How well do first-principles methods describe C3H5N4NaO6 (P21/c)?

Volume. Calculations give 9.72 Å³/atom with r2SCAN+rVV10. Measurements give 10.30 Å³/atom (150 K, diffraction).